Simulation summary

We ran PBE on SnC (P3m1) and found that its D_calc is 6.602 g/cc, its mean nearest-neighbor separation is 2.201 Å, its lattice parameter a is 3.595 Å, its cell parameter along the c axis is 14.69 Å and its average nearest-neighbor distance at the 4-coordinate Sn site is 2.202 Å. We ran PBE+D3(BJ) on Al₄N₃P (P3m1, trigonal) (remark: doubtful: the cell may not be fully relaxed) and found that its D_calc is 2.181 g/cc and its cell parameter along the c axis is 32.60 Å. We ran r2SCAN on Rb₂PtSi₂ (P3̄m1, trigonal) and found that its D_calc is 3.439 g/cc, its mean nearest-neighbor separation is 2.712 Å, its lattice parameter a is 5.968 Å, its cell parameter along the c axis is 6.607 Å and its average first-shell bond length around the Si site is 2.103 Å. We ran PBEsol on LiMgAs (P4/nmm) and found that its D_calc is 3.416 g/cc, its mean nearest-neighbor separation is 2.611 Å, its lattice parameter a is 3.926 Å, its cell parameter along the c axis is 6.695 Å and its average nearest-neighbor distance at the 9-coordinate As site is 2.714 Å. When rock salt LuS (Fm3̄m, cubic) is calculated with PBEsol, the D_calc is 9.182 g/cc, the mean nearest-neighbor separation is 2.655 Å, the lattice parameter a is 5.310 Å and the average nearest-neighbor distance at the 6-coordinate Lu site is 2.655 Å. As measured, it has a = 5.348 Å (diffraction). When CsCl-type CsI (Pm3̄m, cubic) is calculated with PBE, the D_calc is 4.236 g/cc, the mean nearest-neighbor separation is 4.044 Å, the lattice parameter a is 4.670 Å and the average nearest-neighbor distance at the 8-coordinate I site is 4.044 Å. Experimentally, it has a density of 4.51 g/cm³ (298 K, unactivated) and a = 4.57 Å (CsCl type, 298 K). When W₂Re₂S₅Se₃ (P3m1, trigonal) is calculated with PBE+D3(BJ), the D_calc is 8.774 g/cc, the mean nearest-neighbor separation is 2.447 Å, the lattice parameter a is 3.148 Å, the cell parameter along the c axis is 25.08 Å and the average nearest-neighbor distance at the 6-coordinate Re site is 2.505 Å. When MoWN₂ (Imm2, orthorhombic) is calculated with PBE, the D_calc is 12.46 g/cc, the mean nearest-neighbor separation is 2.172 Å, the lattice parameter a is 2.871 Å, the cell parameter along the b axis is 5.749 Å, the cell parameter along the c axis is 4.972 Å and the average nearest-neighbor distance at the 6-coordinate Mo site is 2.200 Å.